Calculations on BiBO$_{3}$ (R3m) with r2SCAN meta-GGA yield a volume of 12.3 Å³/atom. As measured, BiBO3 (P21/c) has a volume of 13.07 Å³/atom (diffraction).
With DFT (PBE), we obtain for SnMgTeO$_{6}$ (P312) a volume of 11.5 Å³/atom.